First-principles data

Zn$_{5}$MnO$_{6}$ (P3m1), -1.5% uniaxial strain along [11-20]; PBE; net moment: 0.41 μB per atom
Ti$_{2}$HfBa$_{3}$O$_{9}$ (P4/mmm), at 3 GPa; PBEsol; lattice constant a: 4.034 Å; lattice constant c: 12.01 Å; density: 7.053 g/cm³; mean distance to the nearest neighbour: 2.151 Å
SiZrO$_{4}$ (I$\bar{4}$m2), -2.4% biaxial strain in the (001) plane; PBE; calculated smallest direct gap: 3.364 eV
SnMoS2Se2 (P3m1); r2SCAN+rVV10; density of states within about 0.2 eV of the Fermi level: 0.195 states/eV per atom
Hf (P6/mmm); MACE-MPA-0 (machine-learned potential); volume: 22.3 Å³ per atom [experiment: Hf (P63/mmc): volume = 22.35 Å³/atom (diffraction)]
CuCd4As3 (P-6m2), at 1.5 GPa; PBEsol; change in volume: -2.902 %
B$_{4}$NPAs$_{2}$ (R3m); r²SCAN; density: 4.364 g/cm³; mean distance to the nearest neighbour: 1.861 Å; lattice constant a: 3.186 Å; lattice constant c: 30.91 Å; mean distance from the B site to its first shell of neighbours: 1.934 Å
PtRuMn$_{2}$As$_{2}$ (Pmn2$_{1}$); MACE-MPA-0 (machine-learned potential); lowest optical phonon at the zone centre (negative if imaginary): 34.84 cm⁻¹
ScCl$_{3}$ (scandium trichloride), sheet; r²SCAN; electron affinity: 4.23 eV
GaFe$_{3}$B (Pm$\bar{3}$m); r²SCAN; density of states within about 0.2 eV of the Fermi level: 0.807 states/eV per atom; spin polarisation near the Fermi level: -53.24 %; largest spin moment on one atom: 2.182 μB
GaTlCaN$_{2}$ (Cm); PBEsol; energy of formation: -0.30 eV per atom
Al$_{4}$GaInN$_{6}$ (P3m1); PET-OMat-S (machine-learned potential); lowest optical phonon at the zone centre (negative if imaginary): 74.03 cm⁻¹